Simulation summary

magnesium tantalate (P321)
functional: r2SCAN
mean atomic volume: 11.0 Å^3/atom
experiment: MgTa2O6 (P42/mnm): volume = 11.38 Å³/atom (diffraction)